DFT results

According to SevenNet-0 (machine-learned potential), CaBi2TiO6 (R3, #146) (remark: without LO-TO splitting) has a highest Γ-point phonon frequency of 618 cm^-1.
According to PBEsol+DMFT, Ta2MoPd9 (P4/mmm) (+1.2% biaxial strain in the (001) plane) has a long-time d-shell moment in the paramagnet (maximum over sites) of 3.171 Bohr magnetons and an instantaneous d-shell moment (maximum over sites) of 3.440 Bohr magnetons.
At the LAK level, Ru2NiAl2 (I4mm) (-2.4% uniaxial strain along [001]) shows a density of states N(E) averaged over approximately EF ± 0.2 eV of 0.929 states/eV per atom.
According to MACE-MPA-0 (machine-learned potential), MnAgGa2 (P4/mmm, #123) has a lowest zone-centre optic mode frequency (negative when imaginary) of 36.06 cm^-1.
At the GLLB-SC level, HfPt2Se6 (C2/m, #12) shows a calculated smallest valence-to-conduction band gap at the same k-point of 1.278 eV.
According to HSE06, ordered Sn0.1Ge0.1Si0.8 (Imm2, #44) (uniaxially strained by +2% along [001], zero transverse strain) has a calculated Eg of 0.84 eV.
According to GW (G0W0@HSE06), C6H8Al2O4 (P-1, #2) has a calculated Eg of 5.22 eV.
According to r²SCAN+D3(BJ), CaMn2O8 (P-3m1, #164) has an E_f of -1.65 eV/atom.
In experiments on CaMn2P2 (P-3m1), the ordered moment is 4.2 μB (for Mn, give or take 0.5, at a low temperature, by neutron diffraction, on a single crystal). At the HSE06 level, CaMn2P2 (I4/mmm, #139) (alternating spin-up and spin-down (110) planes) shows a density of states N(E) averaged over approximately EF ± 0.4 eV of 0.257 states/eV per atom and a largest local magnetic moment (spin contribution) of 3.245 Bohr magnetons.
According to PBEsol+D3(BJ), K2AlGaSe4 (P1, #1) has a calculated Eg of 2.43 eV.
According to r2SCAN, HfZrTi2Nb4Ge4 (Amm2) (+1% uniaxial strain along [100]) has an a-axis length of 5.443 angstrom, a length of lattice vector b of 5.396 angstrom, a unit-cell parameter c of 14.58 angstrom, a mass per unit volume of 7.971 g/cm³, an average nearest-neighbour interatomic distance of 2.703 angstrom and a shortest Ge–X distance (X in the first shell) of 2.687 angstrom.
According to LDA, CdAuSb (P63mc, #186) has a calculated Eg of 0.00 eV.
According to HSE03, HfTa3SiC2 (Cmcm, #63) has a calculated Eg of 0.00 eV.
At the HISS level, NiPd4In (Cmmm) (remark: doubtful: it relaxed to a cell whose proportions differ from the given one's by over 8%) shows a calculated Eg of 0.00 eV.
According to LDA, ScCuSe2 (R-3m, #166) has a calculated smallest valence-to-conduction band gap at the same k-point of 1.402 eV.
According to r2SCAN, CsTlMg2Sb2 (P-3m1) has a cell volume per atom of 33.8 Å³/atom.